DFT results

cubic sodium cadmium chloride (Na6CdCl8) (space group Fm-3m); PET-MAD-S 1.6 (machine-learned potential); volume 23.4 Å³ per atom
tetragonal barium telluride (BaTe2) (space group I4/mcm); DFT-PBE; volume 39.8 Å³ per atom
rhombohedral cobalt aluminum boride (CoAl2B6) (space group R-3m); DFT-PBE (remark: not the ground state); volume 8.3 Å³ per atom
trigonal intermetallic WNb2 (space group P-3m1), +1% biaxial strain in the (0001) plane; DFT-PBE; volume 17.4 Å³ per atom
trigonal HfSn2S5Se (space group P3m1); PBE+D3(BJ); volume 22.8 Å³ per atom
orthorhombic WP, +1.5% biaxial strain in the (001) plane; DFT-PBE; volume 15.0 Å³ per atom; vs experiment: unstrained WP (Pnma): volume = 14.39 Å³/atom (diffraction)
GeSc2Se2Te2 (space group I-4m2); PET-OMat-S (machine-learned potential); volume 26.9 Å³ per atom
Heusler LiAg2Sn; BLYP; volume 20.3 Å³ per atom; vs experiment: volume = 17.90 Å³/atom (293 K, diffraction)
cubic cesium calcium hydride (CsCaH3) (space group Pm-3m), +1% biaxial strain in the (111) plane; CHGNet 0.3.0 (machine-learned potential); volume 19.9 Å³ per atom
hexagonal tin molybdenum telluride (SnMoTe4) (space group P-6m2); DFT (LDA); volume 26.1 Å³ per atom
α-SnO (space group P4/nmm), +1.2% biaxial strain in the (001) plane; r²SCAN+D3(BJ); volume 17.5 Å³ per atom; vs experiment: unstrained SnO (P4/nmm): volume = 17.48 Å³/atom (diffraction)
orthorhombic B5N2P3 (space group Imm2), +2% biaxial strain in the (010) plane; GFN1-xTB (tight binding); volume 9.6 Å³ per atom
monoclinic Sn2GeSiO8 (space group C2); DFT-PBEsol; volume 15.8 Å³ per atom
tetragonal Ca5OSe4 (space group I4/mmm); SevenNet-l3i5 (machine-learned potential); volume 24.4 Å³ per atom
cubic barium lead niobium oxide (BaPbNb2O6) (space group Fm-3m); DFT-PBEsol; volume 13.4 Å³ per atom
Pt2Mo-type VNi2 (space group Immm), -1% uniaxial strain along [010]; DFT-PBEsol; volume 11.0 Å³ per atom; vs experiment: unstrained VNi2 (Immm): volume = 11.57 Å³/atom (diffraction)
vacancy-ordered double perovskite Cs2PtCl6 (space group Fm-3m), -1.5% biaxial strain in the (001) plane; DFT-PBEsol; volume 28.9 Å³ per atom; vs experiment: unstrained Cs2PtCl6 (Fm-3m): volume = 29.35 Å³/atom (diffraction)
WC-type NbN (space group P-6m2), +0.5% uniaxial strain along [0001]; MACE-MPA-0 (machine-learned potential); volume 10.9 Å³ per atom; vs experiment: unstrained NbN (P-6m2): volume = 10.44 Å³/atom (diffraction)
orthorhombic SrPbZrTiO6 (space group Pmm2), -1.5% uniaxial strain along [001]; PET-MAD-S 1.6 (machine-learned potential); volume 13.4 Å³ per atom
C11b NbSi2; PET-OMat-S (machine-learned potential); volume 14.9 Å³ per atom; vs experiment: NbSi2 (P6222): volume = 14.60 Å³/atom (diffraction)
tetragonal zirconium titanium nitride (ZrTiN2) (space group P4/mmm), -2.4% biaxial strain in the (001) plane; WC; volume 10.4 Å³ per atom
orthorhombic Na4Cr4PAs3 (space group Pmm2); DFT-PBEsol; volume 18.4 Å³ per atom
trigonal Ga2AsI (space group P3m1); rVV10; volume 32.6 Å³ per atom
hexagonal Ni6BSi2 (space group P-62m); PET-OMAD-S (machine-learned potential); volume 10.0 Å³ per atom; vs experiment: volume = 10.38 Å³/atom (diffraction)
trigonal zirconium tantalum carbide (ZrTa5C6) (space group P-3m1); DFT-r2SCAN; volume 11.4 Å³ per atom
orthorhombic zirconium titanium silicide (ZrTiSi4) (space group F222), +2.4% uniaxial strain along [100]; DFT-PBE; volume 15.8 Å³ per atom
rhombohedral Al2AsSb (space group R3m), +2% uniaxial strain along [11-20]; DFT (LDA); volume 25.5 Å³ per atom
rhombohedral intermetallic WMo3 (space group R-3m), +2.4% uniaxial strain along [1-100]; EAM (force field); volume 15.9 Å³ per atom
GeSi2N4 (space group Cc); DFT-PBEsol; volume 10.2 Å³ per atom
tetragonal lanthanum yttrium aluminum oxide (LaYAl2O6) (space group I-42m), +2.4% biaxial strain in the (001) plane; PET-OMat-S (machine-learned potential); volume 11.1 Å³ per atom
tetragonal strontium magnesium tungsten oxide (Sr2MgWO6) (space group P4/mbm); PET-MAD-S 1.6 (machine-learned potential); volume 12.7 Å³ per atom
ferroelectric LiTaO3 (space group R3c); RPBE; volume 11.1 Å³ per atom; vs experiment: volume = 10.56 Å³/atom (diffraction)